ordered GaSb0.25As0.75 (P-43m), on the lattice of In4SbAs3; PBE; bulk modulus: 16 GPa
SrMgPt6O8 (Pm-3), on the lattice of CaMgPt6O8; LDA (remark: doubtful); density of states within about 0.4 eV of the Fermi level: 0.222 states/eV per atom
ordered PbS0.5Se0.25Te0.25 (R3m), -2% biaxial strain in the (0001) plane; PBE; theoretical smallest direct gap: 0.495 eV
rock salt GeTe; PBE; shear modulus (Hill average): 42.15 GPa; Young's modulus (Hill average): 98.62 GPa; elastic constant C11: 151.5 GPa; elastic constant C12: -1.09 GPa; elastic constant C44: 27.70 GPa [observed: GeTe (R3m): shear modulus = 23.4 GPa (ultrasonic pulse-echo time of flight), Young's modulus = 50.9 GPa (resonant ultrasound spectroscopy at room temperature)]
IrCuSbAs (P3m1); PBE; volume: 19.1 Å³ per atom
Ba3B2As4 (P212121), at 4 GPa; HSE06@PBE; theoretical band gap: 1.38 eV
PbRu2SnO6 (P4/mmm); PBE; density of states within about 0.2 eV of the Fermi level: 0.963 states/eV per atom
LiRuIn2 (Fm-3m), +1.5% biaxial strain in the (110) plane; PBEsol; density: 8.291 g/cm³; mean distance to the nearest neighbour: 2.775 Å; shortest distance from Li to its first shell of neighbours: 2.773 Å; longest distance from Li to its first shell of neighbours: 2.829 Å; strain normal to the (110) plane: -1.062 %
ordered In0.5Al0.5N (R3m); BLYP; formation energy: -0.57 eV per atom
BaCaTi2O6 (Fm-3m), +0.75% biaxial strain in the (111) plane; r2SCAN; volume: 12.3 Å³ per atom
Al4TiC4 (P-3m1), +2% uniaxial strain along [1-100]; PET-OMat-S (machine-learned potential); energy relative to the unstrained cell: 3.910 meV/atom; uniaxial stress, positive in tension: 5.496 GPa
rock salt HoBi, +4.5% shear strain between [110] and [001]; PBEsol; net magnetic moment: 1.84 μB per atom
Ga3As2P (I-4m2); PBEsol+D3; volume: 21.8 Å³ per atom
Li4Na2HgPb (P4/mmm); BLYP; elastic constant C33: 40.17 GPa; elastic constant C44: 15.52 GPa; Poisson's ratio (Hill average): 0.312; longitudinal speed of sound in a polycrystal: 2.805 km/s; transverse speed of sound in a polycrystal: 1.465 km/s; elastic Debye temperature: 175.8 K
Hf2S2SeTe (P3m1), on the lattice of Mo2S2SeTe; PBE+D3(BJ); density of states within about 0.2 eV of the Fermi level: 0.583 states/eV per atom
In2Pd3Ge (R-3m); PBE; volume: 18.0 Å³ per atom